At the MACE-MPA-0 (machine-learned potential) level, trigonal Al2Zr8C3N3 (space group P-3m1, No. 164) (remark: without LO-TO splitting) shows a highest Γ-point phonon frequency of 553 cm^-1. At the GGA-PBE level, trigonal Al3InN4 (space group P3m1, No. 156) (on the lattice of GaAl3N4) (remark: without LO-TO splitting) shows a highest Γ-point phonon frequency of 875 cm^-1. According to GGA-PBE, rhombohedral SiGe (space group R-3m, No. 166) (-2% biaxial strain in the (0001) plane) (remark: without LO-TO splitting) has a highest Γ-point phonon frequency of 491 cm^-1. As measured, Si0.5Ge0.5 (diamond-type random alloy, Fd-3m) has a highest zone-centre phonon of 490 cm⁻¹ (film, 300 K, Raman scattering). At the PET-OMAD-S (machine-learned potential) level, cotunnite-type CaF2 (remark: without LO-TO splitting) shows a highest Γ-point phonon frequency of 412 cm^-1. Experimentally, CaF2 (fluorite, Fm-3m) has a highest zone-centre phonon of 320 cm⁻¹ (Raman spectroscopy). At the SevenNet-0+D3(BJ) (machine-learned potential) level, tetragonal AgI (+3% biaxial strain in the (001) plane) (remark: without LO-TO splitting) shows a highest Γ-point phonon frequency of 117 cm^-1. Experimentally, AgI (P63mc) has a highest zone-centre phonon of 112 cm⁻¹ (nanostructure, Raman scattering). According to GGA-PBE, orthorhombic Zn3CdO4 (space group Amm2, No. 38) (+3% biaxial strain in the (001) plane) (remark: without LO-TO splitting) has a highest Γ-point phonon frequency of 500 cm^-1. At the DFT-LDA level, rhombohedral ZnHgSSe (space group R3m, No. 160) (+3% biaxial strain in the (0001) plane) (remark: without LO-TO splitting) shows a highest Γ-point phonon frequency of 271 cm^-1. According to PET-MAD-S 1.6+D3(BJ) (machine-learned potential), Ga2TeSe (space group P63mc) (+1.5% biaxial strain in the (0001) plane) (remark: without LO-TO splitting) has a highest Γ-point phonon frequency of 292 cm^-1.